Task: estimate the HSE06 hybrid DFT result for rhombohedral Pb4Hg3S6Se (R3m, #160) (using the Cd4Hg3S6Se cell parameters).
Answer: theoretical Eg (direct) 1.020 eV

Task: estimate the r2SCAN meta-GGA result for RuNiCu (Imm2) (at 2.5 GPa).
Answer: length of lattice vector a 2.521 Å, length of lattice vector b 3.622 Å, c-axis lattice parameter 7.773 Å, crystal density 10.45 g cm⁻³, avg. NN distance rNN 2.521 Å and shortest Ni nearest-neighbour distance 2.521 Å

Q: What does DFT-LDA give for orthorhombic Ge2HfSiO8 (Pmmm, #47) (remark: doubtful: it includes the strain energy of another functional's geometry)?
A: The formation energy from the elements is -2.69 eV atom⁻¹.

Q: What does r2SCAN meta-GGA give for monoclinic Ba2CaNbS6 (C2/m, #12) (P = 1 GPa)?
A: The maximum first-shell S–neighbour separation r_max is 2.721 Å and the change in cell volume is -1.887 %.

Task: estimate the r2SCAN meta-GGA result for L12 Fe3Ge (+3% biaxial strain parallel to (001)).
Answer: net spin moment 1.96 Bohr magnetons per atom
Measurements on unstrained Fe3Ge (cubic L1_2 (ε1), Pm-3m) find a saturation moment per atom of 1.65 μB (0 K).

Q: What does r²SCAN+rVV10 give for orthorhombic SnGeSe2 (Pmc21, #26)?
A: The crystal density is 5.727 g cm⁻³ and the avg. NN distance rNN is 2.602 Å.

Task: estimate the TASK result for wurtzite ZnTe (P63mc, #186) (-3% biaxial strain parallel to (11-20)).
Answer: electron effective mass m* 0.22 mₑ
Experiment gives unstrained ZnTe (phase not stated) an electron mass of 0.122 m_e (3.5 K, cyclotron resonance).

Task: estimate the r²SCAN+SOC result for orthorhombic Hf3TiCr2Si4 (Amm2, #38) (+1% strain applied along the [100] axis).
Answer: density of states N(E) averaged over approximately EF ± 0.2 eV 0.468 states/eV per atom

Q: What does MACE-MPA-0 (machine-learned potential) give for Ta2VO6 (P42/mnm) (remark: not the ground state)?
A: The cell volume per atom is 12.0 Å³ per atom.
In the lab, Ta2VO6 (P42/mnm) shows a volume of 11.05 Å³/atom (diffraction).

Task: estimate the r²SCAN+rVV10 result for tetragonal Ti3Pt12Cu (P4/mmm, #123).
Answer: density of states N(E) averaged over approximately EF ± 0.4 eV 0.553 states/eV per atom

Task: estimate the r2SCAN meta-GGA result for SrPt2GaAl (I-4m2).
Answer: length of lattice vector a 4.230 Å, c-axis lattice parameter 11.14 Å, crystal density 9.573 g cm⁻³ and avg. NN distance rNN 2.686 Å

Q: What does DFT (PBEsol) give for post-perovskite Fe2O3 (Cmcm) (-2.4% biaxial strain in the (010) plane)?
A: The density of states N(E) averaged over approximately EF ± 0.2 eV is 0.793 states/eV per atom, the spin polarization around the Fermi energy is -76.47 % and the highest spin magnetic moment among all atomic sites is 3.685 μB.
As measured, unstrained Fe2O3 (α, R-3c) has an ordered moment of 4.9 μB (for Fe, 4.2 K).

Task: estimate the DFT (PBEsol) result for YNi2 (Fd-3m) (remark: without LO-TO splitting).
Answer: highest optical phonon frequency at Γ 264 cm^-1

Q: What does r2SCAN meta-GGA give for H-type La2Si2O7 (-1.6% strain applied along the [010] axis)?
A: The maximum first-shell O–neighbour separation r_max is 1.667 Å and the ⟨ε⊥⟩ is 0.232 %.

Q: What does HSE06 hybrid DFT give for rhombohedral Zn5SSe3Te (R3m, #160)?
A: The theoretical band gap Eg is 0.00 eV.

Q: What does DFT-LDA give for monoclinic Sc2FeRu3C2P2 (Cm, #8) (+1.6% biaxial strain parallel to (100))?
A: The density of states N(E) averaged over approximately EF ± 0.2 eV is 0.401 states/eV per atom.

Q: What does PET-OMat-S (machine-learned potential) give for ZnMn2GeO6 (R3) (remark: without LO-TO splitting)?
A: The highest optical phonon frequency at Γ is 611 cm^-1.

Task: estimate the vdW-DF3-opt1 result for tetragonal YPdAl5 (P4/mmm, #123).
Answer: cell volume per atom 18.1 Å³ per atom

Q: What does MS1 give for tetragonal HfNi4S4 (I-42m, #121)?
A: The formation energy from the elements is -0.38 eV atom⁻¹.

Q: What does HSE06 hybrid DFT give for orthorhombic Ga2TaSbO8 (Cmmm, #65) (P = 9 GPa)?
A: The maximum first-shell Ga–neighbour separation r_max is 1.972 Å and the change in cell volume is -3.826 %.

Task: estimate the DFT (PBEsol) result for Y2AuCu (Fm-3m).
Answer: theoretical band gap Eg 0.00 eV

Task: estimate the HISS result for rutile SnO2 (P42/mnm, #136) (+1.6% strain applied along the [110] axis).
Answer: cell volume per atom 11.9 Å³ per atom
As measured, unstrained SnO2 (P42/mnm) has a volume of 11.97 Å³/atom (diffraction).

Task: estimate the WC result for tetragonal CoGe2 (I4/mcm, #140).
Answer: formation energy from the elements -0.17 eV atom⁻¹

Q: What does PET-OMat-S (machine-learned potential) give for tetragonal La2Ru3CoIn4 (P-4m2, #115)?
A: The formation energy from the elements is 0.01 eV atom⁻¹.